DFT results

When a (100)-oriented Ga₃PBi₂ surface [Imm2, no. 44] (6.4 Å slab) is calculated with DFT-LDA (remark: doubtful: it includes the strain energy of another functional's geometry), the surface energy σ is 0.59 J/m2. When a neutral Pt vacancy in TiPtSe4 [P-3m1] (24-atom cell) is calculated with PBE+D3(BJ), the average outward movement of the atoms coordinating the defect site is -0.182 Å and the maximum displacement of a host atom from its unrelaxed position is 0.517 Å. We ran DFT-LDA on HfZrN2 [P-6m2] and found that its average DOS within approximately ±0.4 eV of the Fermi level is 0.244 states/eV per atom. We ran HSE06+D3(BJ) on a two-dimensional structure of 6H-CdI₂ [P3̄m1, no. 164] (thickness of 4 layers) and found that its electron affinity (EA) is 3.75 eV. We ran DFT (PBE) on α-Co₂Si and found that its average DOS within approximately ±0.4 eV of the Fermi level is 0.970 states/eV per atom, its spin polarization near the Fermi level is -8.20 % and its largest atomic spin magnetic moment is 0.432 Bohr magnetons. When a (101̄0)-oriented wurtzite ZnO surface [P6₃mc, no. 186] (5.6 Å slab) is calculated with DFT (PBE), the valence band maximum below the vacuum level is 5.80 eV. Experiment gives it an ionisation energy of 8 eV ((10-10) face). When Sc3Al2N5 [Immm] is calculated with MACE-MPA-0 (machine-learned potential), the G_VRH is 143.3 GPa, the modulus of elasticity (Hill average) is 352.8 GPa and the highest Gamma-point phonon wavenumber of the calculated cell is 689.1 cm-1. We ran DFT (PBEsol) on LuYO₃ [Cm, no. 8] and found that its direction-averaged optical dielectric constant is 4.492 and its isotropically averaged refractive index n(λ → ∞) is 2.119. When a neutral Cu interstitial in Sc2TiSiO7 [Cm] (33-atom cell) is calculated with DFT (r2SCAN), the M_tot per cell is 1 Bohr magnetons and the largest atomic spin magnetic moment is 0.345 Bohr magnetons. We ran optB88-vdW on the neutral Ba vacancy in Ba₂NbTiO₆ [P4/mmm, no. 123] (supercell of 30 atoms) and found that its average DOS within approximately ±0.4 eV of the Fermi level is 0.114 states/eV per atom. When Co substituting for Ru in Ru [Fm-3m] (1 in 27) is calculated with MACE-MPA-0 (machine-learned potential), the substitution energy E_sub is 0.36 eV. We ran rev-vdW-DF2 on a two-dimensional structure of WS₂ [P6₃/mmc, no. 194] (thickness of 2 layers) and found that its electron affinity (EA) is 4.09 eV. As measured, WS2 (R3m) has an electron affinity of 3.62 eV (film, 1 layer, inverse photoemission with UPS). When a (111)-oriented AuCu3-type LaPd₃ surface (9.6 Å slab) is calculated with DFT (PBEsol), the average DOS within approximately ±0.2 eV of the Fermi level is 0.307 states/eV per atom. We ran DFT (PBEsol) on TiNiGe [Pnma, no. 62] (remark: doubtful: it includes the strain energy of another functional's geometry) and found that its formation enthalpy is -0.74 eV atom⁻¹. We ran SevenNet-0 (machine-learned potential) on a neutral Li-on-Pt antisite in Li₂PtSb [F4̄3m, no. 216] (32-atom supercell, referenced to the pure elements) and found that its ΔEf is 0.47 eV. We ran SCAN on the (100) surface of B3Sb2As [Imm2] (7.2 Å film) (remark: doubtful: it includes the strain energy of another functional's geometry) and found that its surface energy σ is 1.31 J/m2. We ran SevenNet-0 (machine-learned potential) on a Pb atom occupying a Sc lattice site in Sc₂PCl₃ [P4/mmm, no. 123] (site fraction 1/8) and found that its substitution energy E_sub is 4.24 eV. We ran DFT-LDA on anti-K2NiF4-type Ca₄Bi₂O and found that its me* is 0.18 mₑ. We ran r2SCAN+rVV10 on Ge2Sb2Se5 [P-3m1] and found that its formation enthalpy is -0.23 eV atom⁻¹. When an Al atom occupying a Ge lattice site in GeSb₂Te₄ [R3̄m, no. 166] (site fraction 1/4) is calculated with DFT (PBEsol), the a-axis lattice constant is 4.255 Å, the lattice constant c is 38.59 Å, the ⟨d⟩ from the doped site to its 6 NNs is 2.851 Å and the volume change per atom is -0.142 %. When a Br atom occupying a S lattice site (site 3 of 3) in Hf₂SnS₆ [P3̄m1, no. 164] (site fraction 1/24) is calculated with PBE+D3(BJ) (remark: doubtful), the M_tot per cell is 0.188 Bohr magnetons and the largest atomic spin magnetic moment is 0.027 Bohr magnetons. We ran rev-vdW-DF2 on clausthalite (PbSe) and found that its bulk modulus B0 is 50 GPa. Measurements on it find a bulk modulus of 54 GPa (cubic, from single-crystal elastic constants). We ran DFT (r2SCAN) on Al substituting for C in CO2 [P3121] (1 in 18) and found that its a-axis lattice constant is 4.123 Å, its lattice constant c is 4.629 Å, its ⟨d⟩ from the doped site to its 4 NNs is 1.692 Å and its volume change per atom is 4.750 %. We ran rigid-ion Morse (force field) on SnGeO₄ [I4₁/a, no. 88] and found that its mean atomic volume is 10.9 Å³/atom. We ran DFT (r2SCAN) on a (100)-oriented epsilon-Cu₃Sb surface (4.3 Å slab) and found that its surface energy σ is 0.84 J/m2. We ran DFT (PBEsol) on a neutral Pt-on-Te antisite in PtTe2 [P-3m1] (27-atom cell) and found that its average DOS within approximately ±0.4 eV of the Fermi level is 0.363 states/eV per atom. When a neutral Sr vacancy in BaSr2P2O8 [R-3m] (26-atom cell) is calculated with DFT (PBE), the average outward movement of the atoms coordinating the defect site is 0.056 Å and the maximum displacement of a host atom from its unrelaxed position is 0.383 Å. We ran DFT (PBE) on a (110)-oriented Fe₃Ni₂ surface [I4/mmm, no. 139] (7.1 Å slab) and found that its net magnetic moment μ is 1.94 μ_B/atom. When a (100)-oriented HfTi₅N₆ surface [C2/m, no. 12] (9.0 Å slab) is calculated with DFT (PBE), the average DOS within approximately ±0.2 eV of the Fermi level is 0.339 states/eV per atom. We ran PET-MAD-S 1.6+D3(BJ) (machine-learned potential) on PbSiCS [R3m, no. 160] and found that its min. optical phonon freq. at Γ (imag. as negative) is 86.71 cm-1. We ran PW91 on a neutral Si vacancy (site 2 of 5) in Si7C [Amm2] (32-atom cell, Si-rich) (remark: doubtful: it includes the strain energy of another functional's geometry) and found that its ΔEf is 1.08 eV. When a Te atom occupying an As lattice site (next to 3 Mg and 1 Sn) in MgSnAs₂ [R3m, no. 160] (site fraction 1/14) is calculated with PW91 (remark: doubtful: it includes the strain energy of another functional's geometry), the substitution energy E_sub is -0.46 eV.